Al2Ga3InP4As2 (space group Cm)
functional: r2SCAN meta-GGA
volume: 22 A^3/atom

MoV3O6 (space group R3)
functional: DFT (PBEsol)
volume: 10 A^3/atom

Cd2PbTe3 (space group Pmn21)
functional: r2SCAN meta-GGA
volume: 38 A^3/atom

chalcopyrite silver gallium telluride, uniaxial [110] strain of -2.25%
functional: r2SCAN meta-GGA
volume: 30 A^3/atom
lab value: unstrained AgGaTe2 (I-42d): volume 29.51 Å³/atom (diffraction)